In experiments on Co3B (Pnma), the ordered moment is 1.116 μB (for Co, saturation magnetization) and the net moment is 0.825 μB/atom (at a low temperature, on a bulk sample).
Q: What does DFT (r2SCAN) give for orthorhombic tricobalt boride [Cmcm, #63]?
A: The maximum on-site magnetic moment is 1.65 μ_B, the magnetization is 1.36 T, the absolute spin polarisation at the Fermi level is 60 % and the magnetic energy difference ΔE = E_other − EFM (lowest-energy other order) is 58 meV per magnetic atom.

Q: What does r²SCAN+rVV10 give for rhombohedral zinc nickel sulfide (ZnNi3S4) [R3m, #160] (remark: the magnetic order is undecided)?
A: The maximum on-site magnetic moment is 0.89 μ_B, the magnetization is 0.00 T and the absolute spin polarisation at the Fermi level is 0.00 %.

Q: What does r²SCAN+rVV10 give for triclinic vanadium ditelluride [P-1, #2]?
A: The maximum on-site magnetic moment is 2.29 μ_B, the magnetization is 0.29 T, the absolute spin polarisation at the Fermi level is 15 % and the magnetic energy difference ΔE = E_other − EFM (lowest-energy other order) is 41.7 meV per magnetic atom.

Q: What does DFT (r2SCAN) give for tetragonal lanthanum manganese aluminum nitride (LaMn3AlN4) [P4_2/m, #84]?
A: The maximum on-site magnetic moment is 3.47 μ_B, the magnetization is 0.00 T, the absolute spin polarisation at the Fermi level is 0.00 % and the magnetic energy difference ΔE = E_other − EFM (lowest-energy other order) is -372 meV per magnetic atom.

Task: estimate the r²SCAN+U result for orthorhombic lithium nickel ruthenium oxide (Li3Ni2RuO6) [Fddd, #70].
Answer: maximum on-site magnetic moment 1.65 μ_B, magnetization 0.00 T and magnetic energy difference ΔE = E_other − EFM (lowest-energy other order) -50 meV per magnetic atom

Q: What does DFT (r2SCAN) give for orthorhombic intermetallic Mn4Ir3Ga [Pmmm, #47]?
A: The maximum on-site magnetic moment is 3.70 μ_B, the magnetization is 0.05 T, the absolute spin polarisation at the Fermi level is 45 % and the magnetic energy difference ΔE = E_other − EFM (lowest-energy other order) is -173 meV per magnetic atom.

Q: What does r²SCAN+U give for orthorhombic calcium bismuth iron oxide (CaBiFeO4) [Pna2_1, #33]?
A: The maximum on-site magnetic moment is 3.70 μ_B, the magnetization is 0.00 T and the magnetic energy difference ΔE = E_other − EFM (lowest-energy other order) is -5 meV per magnetic atom.

Q: What does hybrid DFT (HSE06) give for rhombohedral magnesium scandium titanium sulfide (Mg2Sc3TiS8) [R-3m, #166] (remark: the magnetic order is undecided)?
A: The maximum on-site magnetic moment is 0.81 μ_B, the magnetization is 0.04 T and the magnetic energy difference ΔE = E_other − EFM (lowest-energy other order) is -1 meV per magnetic atom.

Q: What does r²SCAN+U+rVV10 give for tetragonal V(AsO4)F [P4_1, #76] (remark: the magnetic order is undecided)?
A: The maximum on-site magnetic moment is 0.79 μ_B, the magnetization is 0.00 T and the magnetic energy difference ΔE = E_other − EFM (lowest-energy other order) is 0.0 meV per magnetic atom.

Q: What does r²SCAN+U give for trigonal lanthanum manganese aluminum oxide (LaMnAlO4) [P3, #143]?
A: The maximum on-site magnetic moment is 4.18 μ_B, the magnetization is 0.14 T and the magnetic energy difference ΔE = E_other − EFM (lowest-energy other order) is -69.4 meV per magnetic atom.

Q: What does DFT (r2SCAN) give for tetragonal tantalum niobium iron arsenide (TaNb4Fe4As4) [I4/m, #87]?
A: The maximum on-site magnetic moment is 2.57 μ_B, the magnetization is 0.00 T, the absolute spin polarisation at the Fermi level is 0.00 % and the magnetic energy difference ΔE = E_other − EFM (lowest-energy other order) is -18 meV per magnetic atom.

Task: estimate the r²SCAN+rVV10 result for MnSb2Se4 [R-3m].
Answer: maximum on-site magnetic moment 4.39 μ_B, magnetization 0.00 T and magnetic energy difference ΔE = E_other − EFM (lowest-energy other order) -2.1 meV per magnetic atom

Task: estimate the DFT (r2SCAN) result for tetragonal calcium iron silicide (CaFe2Si2) [I4/mmm, #139].
Answer: maximum on-site magnetic moment 2.35 μ_B, magnetization 0.00 T, absolute spin polarisation at the Fermi level 0.00 % and magnetic energy difference ΔE = E_other − EFM (lowest-energy other order) -7 meV per magnetic atom

Q: What does r²SCAN+U give for monoclinic SrFe2SiO5 [C2/c, #15]?
A: The maximum on-site magnetic moment is 3.33 μ_B, the magnetization is 0.00 T and the magnetic energy difference ΔE = E_other − EFM (lowest-energy other order) is -39 meV per magnetic atom.

When TbMnSi (P4/nmm) is measured, the ordered moment is 8.45 μB (for Tb, 2 K, neutron powder diffraction).
Q: What does DFT (r2SCAN) give for TbMnSi [P4/nmm] (remark: 4f moments left out)?
A: The maximum on-site magnetic moment is 3.61 μ_B, the magnetization is 0.00 T, the absolute spin polarisation at the Fermi level is 0.00 % and the magnetic energy difference ΔE = E_other − EFM (lowest-energy other order) is -176 meV per magnetic atom.

Q: What does r²SCAN+U give for monoclinic barium nickel chloride (BaNi2Cl6) [P2_1/c, #14]?
A: The maximum on-site magnetic moment is 1.68 μ_B, the magnetization is 0.00 T and the magnetic energy difference ΔE = E_other − EFM (lowest-energy other order) is -1 meV per magnetic atom.

Q: What does hybrid DFT (HSE06) give for monoclinic indium gallium vanadium oxide (InGaV2O6) [C2/m, #12]?
A: The maximum on-site magnetic moment is 1.51 μ_B and the magnetization is 0.00 T.

Q: What does DFT (r2SCAN) give for trigonal chromium molybdenum nitride (Cr2Mo2N3) [P-3m1, #164]?
A: The maximum on-site magnetic moment is 2.23 μ_B, the magnetization is 0.00 T, the absolute spin polarisation at the Fermi level is 0.00 % and the magnetic energy difference ΔE = E_other − EFM (lowest-energy other order) is -228 meV per magnetic atom.

Q: What does r²SCANh give for FeMo3O6 [Pc]?
A: The maximum on-site magnetic moment is 3.72 μ_B and the magnetization is 0.21 T.

Q: What does r²SCAN+rVV10 give for orthorhombic niobium cobalt arsenide (NbCoAs2) [Pnma, #62]?
A: The maximum on-site magnetic moment is 0.16 μ_B, the magnetization is 0.03 T and the absolute spin polarisation at the Fermi level is 5 %.

Task: estimate the DFT (r2SCAN) result for Sr3Y2P4 [I4/mmm].
Answer: maximum on-site magnetic moment 0.16 μ_B, magnetization 0.02 T, absolute spin polarisation at the Fermi level 45 % and magnetic energy difference ΔE = E_other − EFM (lowest-energy other order) 5 meV per magnetic atom

Task: estimate the DFT (r2SCAN) result for hexagonal intermetallic AcPtPb [P6_3/mmc, #194] (remark: the magnetic order is undecided).
Answer: maximum on-site magnetic moment 0.12 μ_B, magnetization 0.07 T, absolute spin polarisation at the Fermi level 11 % and magnetic energy difference ΔE = E_other − EFM (lowest-energy other order) 3 meV per magnetic atom

Q: What does DFT (r2SCAN) give for orthorhombic intermetallic Ti2Zn3Sn [Cmmm, #65] (remark: the magnetic order is undecided)?
A: The maximum on-site magnetic moment is 0.34 μ_B, the magnetization is 0.00 T, the absolute spin polarisation at the Fermi level is 0.00 % and the magnetic energy difference ΔE = E_other − EFM (lowest-energy other order) is -2 meV per magnetic atom.

Q: What does r²SCAN+U give for monoclinic AlVBO5 [P2_1/c, #14] (remark: the magnetic order is undecided)?
A: The maximum on-site magnetic moment is 0.80 μ_B, the magnetization is 0.16 T and the magnetic energy difference ΔE = E_other − EFM (lowest-energy other order) is 0.0 meV per magnetic atom.

Q: What does DFT (r2SCAN) give for LuTh3Cr8Al6C6 [Cm]?
A: The maximum on-site magnetic moment is 1.85 μ_B, the magnetization is 0.00 T, the absolute spin polarisation at the Fermi level is 11 % and the magnetic energy difference ΔE = E_other − EFM (lowest-energy other order) is -129 meV per magnetic atom.

Q: What does r²SCAN+U give for tetragonal chromium niobium vanadium oxide (CrNbVO6) [P-42_1m, #113]?
A: The maximum on-site magnetic moment is 2.41 μ_B, the magnetization is 0.49 T and the magnetic energy difference ΔE = E_other − EFM (lowest-energy other order) is 6 meV per magnetic atom.

Task: estimate the r²SCAN+U result for monoclinic copper magnesium nickel oxide (CuMg3Ni2O6) [Cm, #8].
Answer: maximum on-site magnetic moment 1.69 μ_B, magnetization 0.00 T and magnetic energy difference ΔE = E_other − EFM (lowest-energy other order) -44 meV per magnetic atom

Task: estimate the HSEsol result for In3MoO6 [R3].
Answer: maximum on-site magnetic moment 1.69 μ_B, magnetization 0.00 T and magnetic energy difference ΔE = E_other − EFM (lowest-energy other order) -7 meV per magnetic atom

Q: What does DFT (r2SCAN) give for trigonal intermetallic CaMn2Co5 [P-3m1, #164] (remark: the magnetic order is undecided)?
A: The maximum on-site magnetic moment is 3.55 μ_B, the magnetization is 0.00 T, the absolute spin polarisation at the Fermi level is 0.00 % and the magnetic energy difference ΔE = E_other − EFM (lowest-energy other order) is -2 meV per magnetic atom.

Task: estimate the DFT (r2SCAN) result for Mn6MoReN8 [F-43m].
Answer: maximum on-site magnetic moment 3.55 μ_B, magnetization 0.00 T, absolute spin polarisation at the Fermi level 0.00 % and magnetic energy difference ΔE = E_other − EFM (lowest-energy other order) -346 meV per magnetic atom

Task: estimate the DFT (r2SCAN) result for BaSr2Mn4Hg2As4 [I4/mmm].
Answer: maximum on-site magnetic moment 3.87 μ_B, magnetization 0.00 T, absolute spin polarisation at the Fermi level 0.00 % and magnetic energy difference ΔE = E_other − EFM (lowest-energy other order) -370 meV per magnetic atom

Task: estimate the r²SCAN+U result for tetragonal iron titanium oxide (Fe16Ti7O32) [P-4, #81].
Answer: maximum on-site magnetic moment 3.79 μ_B, magnetization 0.00 T and magnetic energy difference ΔE = E_other − EFM (lowest-energy other order) -30 meV per magnetic atom